Simulation summary

Fe4RhGe (No. 123) by r2SCAN => D_calc 8.91 g/cc, E_hull (compound itself excluded from the hull) 127 meV/atom, cohesive energy per atom 4.73 eV/atom, density of states at the Fermi level 0.38 per eV per atom
BiScTeO6 (No. 163) by r2SCAN's bands fitted to HSE06's (with spin-orbit coupling) => band-gap energy of the bands employed, from HSE06 with spin-orbit coupling (SOC) 3.10 eV
LiCu8 (No. 2) by r2SCAN+rVV10 => net magnetization 0.0 μ_B/atom
Zn3MoN4 (No. 31) by r2SCAN => V/N 12 A^3/atom [measured: volume 12.33 Å³/atom (295 K, diffraction)]
dicalcium cuprate (Ca2CuO3) (No. 71) by r2SCAN => elastic shear modulus 71 GPa, Young modulus 179 GPa
Ti3MoC4 (No. 166) by r2SCAN => V/N 10 A^3/atom
Mg2Ge3O8 (No. 212) by HSE06 => net magnetization 0.0 μ_B/atom
hcp Pd (P63/mmc) by r2SCAN => E_f 0.0 eV/atom
chalcopyrite BeSiAs2 by HSE06 => κL along the highest-κL direction (BTE, HSE06, 300 K) 141.69 W m⁻¹ K⁻¹
Co3Cr4(PO4)6 (P-1) by r2SCAN+rVV10 => E_f -2.3 eV/atom
Ba4VN4 (No. 2) by r2SCAN+rVV10 => D_calc 5.47 g/cc, E_hull (compound itself excluded from the hull) 23 meV/atom, cohesive energy per atom 4.77 eV/atom
NaInSe2 (No. 227) by r2SCAN+rVV10 => static dielectric constant κ 16